Calculated properties

| Crystal | Space group | experiment | Functional | Result |
|---|---|---|---|---|
| IrSbP | #14 | - | SevenNet-0 (machine-learned potential) | formation energy -0.51 eV/atom |
| In$_{2}$B$_{3}$P$_{4}$As | #160 | - | DFT (r2SCAN) | density 4.611 g/cm³; mean distance to the nearest neighbour 2.189 Å; lattice constant a 3.262 Å; lattice constant c 54.05 Å; mean distance from the B site to its 4 nearest neighbours 1.993 Å |
| Mo$_{4}$Pt | #166 | - | DFT (r2SCAN) | density 12.31 g/cm³; mean distance to the nearest neighbour 2.598 Å; lattice constant a 4.470 Å; lattice constant c 13.54 Å; mean distance from the Mo site to its 14 nearest neighbours 2.912 Å |
| SrAuSb | Amm2 | SrAuSb (P63/mmc): volume = 27.40 Å³/atom (diffraction) | hybrid DFT (HSE06) | volume 28.7 Å³/atom |